Calculated properties

crystal & symmetry & system & functional & remark & result & measured \\
\hline
KGaSiS4 & C2 & - & SevenNet-l3i5 (machine-learned potential) & - & isotropic shear modulus μ (Hill approximation) 8.19 GPa; modulus of elasticity (Hill average) 22.04 GPa; highest Γ-point phonon frequency of the simulation cell 519.4 cm-1; total energy with respect to the I-4 configuration with 100% unlike-atom pairs 20.11 meV/atom; ν$_{VRH}$ 0.345; aggregate compressional wave velocity V$_{P}$ 3.844 km/s & - \\
orthorhombic ordered Mg$_{0.4}$Zn$_{0.6}$Te & Imm2 & - & DFT-PBEsol & - & E$_{f}$ -0.55 eV atom⁻¹ & - \\
hexagonal Pd$_{6}$Ge$_{2}$Si & P-62m & - & rMS-RPBEl & - & E$_{f}$ -0.67 eV atom⁻¹ & - \\
YGa12 & Fm-3m & - & PET-MAD-S 1.6 (machine-learned potential) & - & B$_{0}$ 57 GPa & - \\
RaSnF6 & R-3 & - & DFT-PBEsol & - & volume per atom 15.3 Å³ per atom & - \\
Sr2ZrPdO6 & Fm-3m & - & DFT (LDA) & - & volume per atom 12.5 Å³ per atom & - \\
cubic Mn$_{3}$Ge & Pm-3m & +1.5% [001]/[110] shear strain & DFT-r2SCAN & - & electronic DOS in a window of about ±0.2 eV centered on the Fermi energy 0.609 states/eV per atom; average Fermi velocity 2.738 10⁵ m/s; spin polarization P close to the Fermi level -38.28 %; largest local magnetic moment (spin contribution) 3.105 μ_B & Mn3Ge (P63/mmc): ordered moment = 2.5 μB (for Mn, roughly, at 100 K, by neutron diffraction, on a powder) \\
Sr2LaNbO6 & C2/m & - & DFT-r2SCAN & - & volume per atom 15.2 Å³ per atom & - \\
cubic Sr$_{2}$NiTaO$_{6}$ & Fm-3m & FM state & DFT-r2SCAN & - & electronic DOS in a window of about ±0.4 eV centered on the Fermi energy 0.147 states/eV per atom; spin polarization P close to the Fermi level 94.08 %; largest local magnetic moment (spin contribution) 1.027 μ_B & - \\
trigonal GaAl$_{2}$N$_{2}$As & P3m1 & - & LAK & - & reflectivity R(λ = 589 nm) 14.21 %; real part of the complex refractive index at 589 nm 2.202; absorption index k at 589 nm 0.115; real part of the complex refractive index at 193 nm 2.455; absorption index k at 193 nm 2.066 & - \\
trigonal ordered Mg$_{0.125}$Hg$_{0.5}$Zn$_{0.375}$Te & P3m1 & - & DFT-HSE06 & - & volume per atom 32.7 Å³ per atom & - \\
orthorhombic C$_{6}$H$_{6}$O$_{7}$ & P2$_{1}$2$_{1}$2$_{1}$ & external pressure of 1 GPa & HSE06+D3(BJ) & - & computed smallest direct gap 6.252 eV; hole effective mass (harmonic mean over directions) 7.102 m_0 & - \\
rhombohedral CoSc$_{2}$O & R-3m & uniaxial [0001] strain of -3%, laterally clamped & DFT-HSE06 & - & electronic DOS in a window of about ±0.2 eV centered on the Fermi energy 0.439 states/eV per atom; average Fermi velocity 4.700 10⁵ m/s; ΔE vs. the undeformed cell 10.35 meV/atom; uniaxial stress (tension positive) -8.126 GPa & - \\
monoclinic Ca$_{2}$RuNbO$_{6}$ & C2/m & - & DFT-PBEsol & - & volume per atom 11.7 Å³ per atom & - \\
orthorhombic TaNb$_{2}$C & Cmmm & - & DFT-PBEsol & - & E$_{f}$ -0.31 eV atom⁻¹ & - \\
monoclinic CoMnVS$_{4}$ & Cm & spin spiral, turn angle 120° & DFT-PBEsol & - & lattice parameter a 11.59 Å; b 3.148 Å; c-axis length 5.635 Å; ρ 5.221 g/cm3; mean NN distance 2.239 Å & - \\
monoclinic ordered Cd$_{0.8}$Hg$_{0.2}$S$_{0.4}$Te$_{0.6}$ & Cm & - & DFT-r2SCAN & - & computed bandgap 0.59 eV & - \\
triclinic ordered BaSn$_{0.25}$Ge$_{0.75}$O$_{3}$ & P1 & - & DFT-HSE06 & - & computed bandgap 4.70 eV & - \\
ReMo$_{4}$S$_{9}$Te & Cm, no. 8 & -2.4% equibiaxial strain in (001), other strain components zero & HSE03 & - & computed bandgap 0.00 eV & - \\
tetragonal YFe$_{2}$Al$_{2}$ & I4/mmm & - & MACE-MPA-0 (machine-learned potential) & without LO-TO splitting & highest Γ-point phonon frequency 309 cm-1 & - \\
orthorhombic TaNb$_{2}$MoS$_{8}$ & Pmm2 & uniaxially strained by +1% along [100] & rev-vdW-DF2 & - & electronic DOS in a window of about ±0.4 eV centered on the Fermi energy 0.596 states/eV per atom; ΔE vs. the undeformed cell 0.930 meV/atom; uniaxial stress (tension positive) 1.635 GPa & - \\
monoclinic Zr$_{5}$TaRu$_{8}$Ga$_{2}$ & P2/m & biaxially strained by +2.4% in the (100) plane & HISS & - & electronic DOS in a window of about ±0.4 eV centered on the Fermi energy 0.242 states/eV per atom & - \\
cubic CoNi$_{7}$ & Fm-3m & - & MEAM (force field) & without LO-TO splitting & highest Γ-point phonon frequency 321 cm-1 & - \\
hexagonal Sc$_{3}$SnP$_{2}$ & P6$_{3}$/mmc & - & DFT-PBEsol & - & E$_{f}$ -1.30 eV atom⁻¹ & - \\
orthorhombic YInPb$_{2}$O$_{7}$ & Imma & - & HSEsol & - & computed smallest direct gap 1.393 eV & - \\
monoclinic SnF$_{4}$ & C2/c & external pressure of 2 GPa & HSE06+D3 & - & longest Sn–X distance (X = first-shell neighbor) 2.103 Å; relative change in volume ΔV/V$_{0}$ -4.691 % & - \\
trigonal ordered SnTe$_{0.25}$S$_{1.75}$ & P3m1 & biaxially strained by +3% in the (0001) plane & GW (G0W0 from r²SCAN) & - & computed smallest direct gap 1.790 eV & - \\
monoclinic manganous carbonate & P2/c, no. 13 & uud spin arrangement & DFT-HSE06 & - & computed bandgap 4.77 eV & - \\
tetragonal TiCo$_{2}$Al & P4/mmm & - & MACE-MPA-0 (machine-learned potential) & - & isotropic shear modulus μ (Hill approximation) 82.98 GPa; modulus of elasticity (Hill average) 215.0 GPa; elastic constant C$_{11}$ 246.4 GPa; elastic constant C$_{12}$ 159.0 GPa; elastic constant C$_{13}$ 121.7 GPa; elastic constant C$_{33}$ 279.4 GPa & - \\
orthorhombic Nb$_{6}$MgPd$_{3}$ & Amm2 & - & DFT-r2SCAN & - & B$_{0}$ 162 GPa & - \\
cubic Ne & Im-3m & biaxially strained by +2% in the (001) plane & HSE06+D3 & - & computed smallest direct gap 14.69 eV; ΔE vs. the undeformed cell 0.115 meV/atom; mean in-plane normal stress in the tension-positive convention -0.036 GPa & unstrained Ne (solid, Fm-3m): band gap = 21.4 eV (between occupied and unoccupied single-particle bands) \\
hexagonal Ti$_{3}$Ru$_{2}$Tl$_{3}$ & P-62m & - & DFT-r2SCAN & - & E$_{f}$ -0.15 eV atom⁻¹ & - \\